Computed values

| Crystal | Symmetry | System | lab value | Method | Remark | Result |
|---|---|---|---|---|---|---|
| Nb$_4$C$_3$(11$\bar{2}$0) surface | R3m | slab thickness = 6.2 Å | - | DFT-PBEsol | - | average distance from each atom to its closest neighbor 2.071 Å; geometric slab thickness excluding atomic radii 4.596 Å; minimum atomic pair distance r$_{min}$ 1.996 Å |
| Pb$_5$SSe$_4$(100) surface | Immm | slab thickness = 8.7 Å | - | DFT-HSE06 | - | theoretical band gap E$_g$ 1.75 eV |
| MgSnAs$_2$(11$\bar{2}$0) surface | R3m | slab thickness = 4.3 Å | - | PET-OMAD-S (machine-learned potential) | - | γ$_{surf}$ 0.47 J/m² |
| rutile-type VF$_2$(001) surface | - | slab thickness = 6.6 Å | - | PBE+U | - | highest spin moment of any atom 2.670 μ_B |
| Ge$_3$Si$_3$N$_8$ | Pm | O dopant on a N site (site 1 of 8), 1 out of 16 | - | DFT-PBE | - | lattice constant a 8.032 Å; b 3.016 Å; cell length c 7.869 Å; average of the 3 shortest interatomic distances from the doping site 1.882 Å; change in average atomic volume 1.882 % |
| Sn$_3$Ge$_2$SiN$_8$ | Pm | - | - | PBE+D3(BJ) | - | theoretical largest eigenvalue gap in the neighborhood of the Fermi level 1.097 eV; theoretical E$_{gap}$ (HOMO-LUMO) 1.097 eV |
| PdCd$_3$ | Pm$\bar{3}$m | - | - | PET-MAD-S 1.6 (machine-learned potential) | - | E$_{form}$ -0.24 eV per atom |
| YTiSi(100) surface | P4/nmm | slab thickness = 6.1 Å | - | DFT-PBE | - | γ$_{surf}$ 1.62 J/m² |
| ScInF6 | R-3 | - | - | DFT-PBEsol | - | density ρ 3.511 g cm⁻³; average distance from each atom to its closest neighbor 2.017 Å; cell length c 14.14 Å; In–neighbour distance averaged over the 6 closest atoms 2.076 Å; Sc–neighbour distance averaged over the 6 closest atoms 2.009 Å |
| NiCuZn$_2$ | Pmmm | biaxial ε$_∥$ = -2.4% on (010) ≡ {001}_tet | - | WC | - | average DOS within approximately ±0.4 eV of the Fermi level 0.390 states/eV per atom |
| Zr$_3$N$_2$ | C2/m | - | - | DFT-r2SCAN | - | average DOS within approximately ±0.4 eV of the Fermi level 0.436 states/eV per atom |
| SnGeSb$_2$(110) surface | I$\bar{4}$2d | slab thickness = 5.7 Å | - | DFT-r2SCAN | doubtful | average DOS within approximately ±0.2 eV of the Fermi level 0.165 states/eV per atom |
| SnReS$_4$ | P$\bar{6}$m2 | Br dopant on a S site (next to 3 Re), 1 out of 16 | - | optB88-vdW | - | substitution energy E$_{sub}$ 1.15 eV |
| SnSb$_2$Te$_4$ | R$\bar{3}$m | - | formation enthalpy -140.4 kJ/mol (298 K, EMF) | rev-vdW-DF2 | - | E$_{form}$ -0.18 eV per atom |
| Ag | - | - | volume 17.05 Å³/atom (293 K, diffraction) | EAM (force field) | - | atomic volume 17.1 A^3/atom |
| YZrCl$_2$ | R3m | ultrathin sheet, N = 2 layers | - | r2SCAN+D3(BJ) | - | energy of cleavage 0.27 J/m² |
| TiPt$_3$Si$_4$ | Pm | neutral Si vacancy defect (site 3 of 4), supercell of 32 atoms | - | DFT-r2SCAN | - | average outward relaxation of the first-neighbor shell around the defect -0.050 Å; displacement d$_{max}$ of the most displaced host atom 0.287 Å |
| TiSnS$_3$Se | P3m1 | - | - | PBE0 | - | theoretical largest eigenvalue gap in the neighborhood of the Fermi level 1.151 eV; theoretical E$_{gap}$ (HOMO-LUMO) 1.151 eV |
| Mo3CrN4 | P-3m1 | (10-10) surface, 9.8 Å film | - | DFT-PBE | doubtful | average DOS within approximately ±0.2 eV of the Fermi level 0.592 states/eV per atom |
| FeCoB$_2$(100) surface | Pmn2$_1$ | slab thickness = 7.5 Å | - | DFT-PBE | - | magnetization M 0.30 μ_B/atom |
| InGa$_3$AlSb$_5$ | Cm | neutral Sb vacancy defect (next to 1 Al and 3 Ga), 30-site supercell, all Δμ = 0 relative to the elemental phases | - | DFT-PBE | doubtful | formation energy 2.66 eV |
| TiVC2 | P4/mmm | (110) surface, 8.4 Å film | - | DFT-PBEsol | - | theoretical band gap E$_g$ 0.00 eV |
| CaZn$_2$Cu$_3$ | Cmmm | - | - | DFT-r2SCAN | - | average DOS within approximately ±0.4 eV of the Fermi level 0.418 states/eV per atom |
| CuAl$_3$(111) surface | Pm$\bar{3}$m | slab thickness = 4.5 Å | - | DFT-r2SCAN | - | average distance from each atom to its closest neighbor 2.712 Å; geometric slab thickness excluding atomic radii 2.370 Å; minimum atomic pair distance r$_{min}$ 2.712 Å |
| α-Si$_3$N$_4$ | P31c | C dopant on a N site (site 4 of 4), 1 out of 16 | - | PBE+D3 | - | total magnetic moment per cell 1 μ_B; highest spin moment of any atom 0.823 μ_B |
| Pb$_3$Sn$_3$S$_3$TeSe$_2$ | Cm | - | - | DFT-PBEsol | - | atomic volume 26.7 A^3/atom |
| Rb$_3$NbO$_8$ | I$\bar{4}$2m | N dopant on an O site (site 1 of 2), 1 out of 16 | - | DFT-PBEsol | - | total magnetic moment per cell 1 μ_B; highest spin moment of any atom 0.444 μ_B |
| CdHg$_2$Zn$_2$Te$_5$ | Cm | - | - | DFT (LDA) | - | minimum atomic pair distance r$_{min}$ 2.598 Å |
| FeCoSi2 | P21 | (100) surface, 4.4 Å film | - | DFT (LDA) | - | highest spin moment of any atom 1.842 μ_B |
| AgCu$_2$AuSn$_2$(100) surface | I4mm | slab thickness = 8.4 Å | - | DFT-PBE | - | γ$_{surf}$ 0.70 J/m² |
| Bi$_2$Sb$_2$Se$_3$Te$_3$ | Pm | ultrathin sheet, N = 2 layers | - | HSEsol | doubtful | E$_{vac}$ − E$_{CBM}$ 5.03 eV |
| Ga2AlBAs4 | Pm | - | - | PBEsol+D3(BJ) | - | E$_{form}$ -0.13 eV per atom |